orthorhombic InGaAsP (space group Pmm2), neutral phosphorus vacancy defect (Vac_{P}) (next to 4 Ga), relative to the pure elements, supercell of 24 atoms by DFT-PBEsol → formation energy 2.69 eV
RhTe (space group P63/mmc), neutral Rh vacancy, 32-atom cell, Rh-rich by DFT-PBE (remark: doubtful: it includes the strain energy of another functional's geometry) → formation energy -0.66 eV
SnS2 (space group I41/amd), Se substituting for S, 1 in 16 by DFT (LDA) → computed widest gap near the Fermi level 0.756 eV, computed gap between filled and empty levels 0.756 eV; vs expt.: undoped SnS2 (P-3m1): band gap 2.14 eV (300 K, optical absorption)
GaAs, slab cut parallel to the (10-10) plane, approximately 10 Å thick, with Sb on the outermost As sites by DFT (LDA) → electron affinity 4.14 eV